First-principles data

crystal & symmetry & case & experiment & theory & remark & result \\
\hline
Ga2NP & P3m1 & -1.2% uniaxial strain along [0001] & - & r²SCAN & without LO-TO splitting & highest Γ-point phonon frequency 590 cm⁻¹ \\
HfWTi2O8 & C222 & +3% biaxial strain in the (001) plane, other dimensions held & - & GGA-PBEsol & doubtful & strain energy E_s 23.41 meV atom⁻¹ \\
NbCo6Ge4Si2 & P-6m2 & - & - & vdW-DF-cx & - & atomic volume 12.4 Å³/atom \\
alpha-Si3N4 & P31c & +1.6% uniaxial strain along [11-20] & - & GGA-PBE & doubtful & hole conductivity effective mass (directional harmonic mean) 1.395 m0 \\
NbMn4Ni4As4 & I4/m & - & - & GGA-PBE & - & enthalpy of formation -0.22 eV per atom \\
Mn3Co6Ga2Sn & P-3m1 & on the lattice of Mn3Co6Ga2Ge & - & GGA-PBEsol & doubtful: the average over energy may be far from the value at the Fermi level itself, and can even change the other way & spin polarisation of the electronic states near the Fermi level 61.18 % \\
SnGe2SiO8 & P2/m & +1% biaxial strain in the (001) plane, other dimensions held & - & HSE06@PBE & - & calculated minimum vertical band gap 3.314 eV \\
KLiNb2O6 & R3 & - & - & MACE-MPA-0 (machine-learned potential) & - & lowest zone-center optical phonon frequency (negative if imaginary) 131.9 cm⁻¹ \\
Ba2YNbO6 & Fm-3m & - & band gap 3.8 eV (powder, diffuse reflectance) & HSE06@PBE & - & calculated electronic band gap 4.83 eV \\
δ-tantalum mononitride & - & - & - & GGA-PBE & doubtful & DOS within ~0.2 eV of E_F 0.384 states/eV per atom \\
ZrPtS4 & P2/m & -3% biaxial strain in the (100) plane & - & GW (G0W0@PBE) & doubtful: the step to a band edge, which was taken from another method's bands, may not hold here & calculated electronic band gap 1.11 eV \\
HfWN2 & P-6 & +2.25% biaxial strain in the (0001) plane, other dimensions held & - & r²SCAN & - & DOS within ~0.4 eV of E_F 0.158 states/eV per atom; strain energy E_s 24.86 meV atom⁻¹; average in-plane stress (tensile positive) 15.01 GPa \\